Simulation summary

crystal  symmetry  method  cell volume per atom [Å³ per atom]  measured
orthorhombic Ge1 O6 Si2  C222, No. 21  DFT-PBEsol  15  -
Ti2AlGaO6  R3  DFT-PBEsol  10  -
monoclinic Al3 Cu4  C2/m, No. 12  EAM (force field)  13  -
tetragonal Ag3 Cu5  I4/mmm, No. 139  r²SCAN+D3(BJ)-ATM  14  -
zinc-blende InP  F-43m  DFT-PBEsol  25  volume = 25.41 Å³/atom (diffraction)
indium antimonide  -  DFT-PBE  37  volume = 33.98 Å³/atom (diffraction)
rhombohedral C1 Ge3  R3m, No. 160  DFT-PBEsol  17  -
tetragonal cadmium diarsenide  I4122, No. 98  DFT (LDA)  24  -
Bi3SbTe6  Pm  PBE+D3(BJ)  33  -
4H-silver  P63/mmc, No. 194  DFT-PBEsol  17  volume = 18.04 Å³/atom (diffraction)
rhombohedral Ga1 Sb1 Se2 Te1  R3m, No. 160  PBE+D3(BJ)  25  -
rhombohedral Al1 Ga1 S3  R3c, No. 161  DFT-PBEsol  17  -
tetragonal Fe2 Mn1 Ni1  P4mm, No. 99  DFT (r2SCAN)  12  -
TiSiC2  R3m  SevenNet-l3i5 (machine-learned potential)  12  -
rhombohedral Al1 Ga1 O3  R32, No. 155  DFT (r2SCAN)  9  -
trigonal Cd1 La2 Pb1 Pd4  P-3m1, No. 164  PET-MAD-S 1.6 (machine-learned potential)  22  -
tetragonal Ag1 Se1 Te2  I4/mmm, No. 139  DFT-PBEsol  25  -
orthorhombic ordered In0.75Al0.25P  Amm2, No. 38  DFT-PBE  25  -
Ag2CuAl  I-4m2  DFT-PBEsol  15  -
Ta3W3C5  Cm  optB88-vdW  12  -
β-silicon carbide  -  GFN1-xTB (tight binding)  11  volume = 10.35 Å³/atom (diffraction)
2H-tungsten ditelluride  -  PBE+rVV10L  26  -
triclinic ordered Hf0.25Ti0.25Zr0.5O2  P1, No. 1  DFT (LDA)  11  -
tetragonal C3 Ge1  P-4m2, No. 115  PET-OMAD-S (machine-learned potential)  9  -
HfZrO4  Pc  MACE-MPA-0 (machine-learned potential)  12  -
Ti2SnO6  C222  SevenNet-l3i5 (machine-learned potential)  22  -
orthorhombic Hf1 Ti2 Y1  Pmm2, No. 25  AM05  21  -
rhombohedral In1 O6 Ti3  R3, No. 146  DFT-PBE  11  -
AgCuIn4  I422  DFT-PBEsol  20  -
rhombohedral In2 N5 Y3  R-3m, No. 166  DFT-PBE  14  -
monoclinic Mo1 Nb2 S8 Ti1  Pm, No. 6  DFT-PBEsol  18  -
orthorhombic Co2 Mo3 Si3  Cmcm, No. 63  SevenNet-l3i5 (machine-learned potential)  13  -